DFT results

formula, space group, case, experiment, functional, remark, result
gray tin (Sn), -, (001)-plane biaxial strain: +1%, -, GGA-PBEsol, -, "density of states within about 0.2 eV of the Fermi level 0.070 states/eV per atom; energy relative to the unstrained cell 1.028 meV/atom; mean in-plane stress, positive in tension 0.583 GPa"
WNb2Mo3Co7, R3m, -0.75% biaxial strain in the (11-20) plane, -, r²SCAN, -, magnetic moment 0.86 μB per atom
HfRuN2, P4/mmm, -, -, GGA-PBEsol, -, magnetic moment 0.11 μB per atom
Pb2MoWO8, "I-4, no. 82", "uniaxial strain ∥ [110]: -3%, transverse dimensions constant", -, HSE06@PBE, -, computed band gap 3.79 eV
Zr3Mo3CN5, P3m1, -, -, MACE-MPA-0 (machine-learned potential), -, volume 11.4 Å³ per atom
SnSi6C7, "R3m, no. 160", strained +4.5% in shear between [0001] and [1-100], -, GGA-PBE, -, energy relative to the unstrained cell 9.589 meV/atom; shear stress 6.067 GPa
BaAg2GeS4, I-42m, +1% biaxial strain in the (001) plane, -, LAK, -, electron effective mass 0.25 electron masses
Pb2FeNbO6, "P4/mmm, no. 123", +1.6% axial strain in the [001] direction, -, PET-OMat-S (machine-learned potential), -, "energy relative to the unstrained cell 1.841 meV/atom; uniaxial stress, positive in tension 2.735 GPa"
Ga4Al2N5P, P3m1, -, -, MACE-MPA-0 (machine-learned potential), -, elastic constant C44 58.55 GPa; Poisson's ratio (Hill average) 0.269; Vickers hardness (empirical estimate) 10.63 GPa; longitudinal speed of sound in a polycrystal 6.863 km/s; transverse speed of sound in a polycrystal 3.859 km/s; elastic Debye temperature 547.9 K
Au2N3I, R-3m, -, -, SevenNet-l3i5 (machine-learned potential), doubtful: it relaxed to a cell whose proportions differ from the given one's by over 8%, volume 17.4 Å³ per atom
TaNb2Ru3, "P4/mmm, no. 123", (100)-plane biaxial strain: -3.6%, -, SevenNet-0 (machine-learned potential), -, volume 16.2 Å³ per atom
PdAu7, "Cmmm, no. 65", -, -, EAM (force field), -, volume 16.7 Å³ per atom
B2 PtMn, "Pm-3m, no. 221", -, -, r²SCAN, not the ground state, magnetic moment 2.29 μB per atom
KNa2CuO2, "I4mm, no. 107", -, -, HSE, -, computed smallest direct gap 3.709 eV
GaAlSb2, "Cm, no. 8", strained +6.75% in shear between [100] and [010], -, rSCAN, doubtful, electron effective mass 0.13 electron masses
MnFePtCo, "P4mm, no. 99", -, -, GGA-PBE, -, density of states within about 0.2 eV of the Fermi level 0.716 states/eV per atom; mean Fermi velocity 3.008 10⁵ m/s; spin polarisation near the Fermi level -56.16 %; largest spin moment on one atom 3.537 μB
InAuO, "Cmme, no. 67", 12 GPa, -, GGA-PBE, -, density of states within about 0.2 eV of the Fermi level 0.133 states/eV per atom
Gd4Ir9Si5, "R-3m, no. 166", -, -, PBE+U, -, largest spin moment on one atom 6.900 μB
Hf2TiNbN4, "Pmmm, no. 47", "+2% biaxial strain in (100), no Poisson relaxation", -, GGA-PBEsol, -, "density of states within about 0.2 eV of the Fermi level 0.408 states/eV per atom; energy relative to the unstrained cell 17.28 meV/atom; mean in-plane stress, positive in tension 12.79 GPa"
CuF, "I4/mmm, no. 139", -, -, LAK, -, magnetic moment 0.04 μB per atom
sellaite (MgF2), -, -, highest zone-centre phonon 515 cm⁻¹ (polarized Raman scattering at room temperature), revPBE, without LO-TO splitting, highest zone-center phonon 484 cm⁻¹
LiBiHf2O6, "P4/mmm, no. 123", -, -, HSE06@PBE, -, computed band gap 3.30 eV
AlBN2, "Pmc2_1, no. 26", +1% axial strain in the [100] direction, -, GGA-PBEsol, -, static dielectric constant 10.8
CdZn3S2Se2, "P3m1, no. 156", (0001)-plane biaxial strain: -2.4%, -, Stillinger-Weber (force field), -, "energy relative to the unstrained cell 10.90 meV/atom; mean in-plane stress, positive in tension -3.331 GPa"